First-principles data

DFT-PBE run on spinel FeCr2S4 finished: magnetic moment per atom = 0.29 μ_B/atom [experiment: net moment = 0.269 μB/atom (at 4.2 K, by magnetometry, on a single crystal)]
DFT-PBE run on nickel tantalum oxide (NiTa2O6) in #71 finished: magnetic moment per atom = 0.00 μ_B/atom
DFT-PBE run on Ti-Rh compound TiRh7 in #225 finished: magnetic moment per atom = 0.00 μ_B/atom
DFT-PBE run on Cs2Cu3Te2F in #166 finished: magnetic moment per atom = 0.00 μ_B/atom
r²SCAN+rVV10 run on ErSbTe3 in #160 (remark: 4f moments left out) finished: magnetic moment per atom = 0.00 μ_B/atom
DFT (r2SCAN) run on Hf-Ti-Mn-Al compound HfTiMn2Al2 in #44 finished: magnetic moment per atom = 0.00 μ_B/atom
DFT (r2SCAN) run on Hf-Pd-Al-Bi compound Hf2Pd2AlBi in #122 finished: magnetic moment per atom = 0.00 μ_B/atom
DFT-PBE run on neodymium copper silicide (NdCuSi) in #194 (remark: 4f moments left out) finished: magnetic moment per atom = 0.00 μ_B/atom
r²SCAN+rVV10 run on TiS2I2 in #12 finished: magnetic moment per atom = 0.00 μ_B/atom
r²SCAN+rVV10 run on TmAgP2Se6 in #163 (remark: 4f moments left out) finished: magnetic moment per atom = 0.00 μ_B/atom
DFT (r2SCAN) run on cesium lanthanum copper sulfide (CsLaCu2S4) in #7 finished: magnetic moment per atom = 0.00 μ_B/atom
DFT (r2SCAN) run on Mn-Ru-Pt-Zn compound Mn2RuPt3Zn2 in #123 finished: magnetic moment per atom = 0.00 μ_B/atom
DFT (r2SCAN) run on K3Fe4S8 in C2 finished: magnetic moment per atom = 0.00 μ_B/atom
r²SCAN+U run on Na3NiF6 in P21/m finished: magnetic moment per atom = 0.00 μ_B/atom
DFT (r2SCAN) run on Bi3O4Cl in #123 finished: magnetic moment per atom = 0.00 μ_B/atom
DFT (r2SCAN) run on PdAsP in #198 finished: magnetic moment per atom = 0.00 μ_B/atom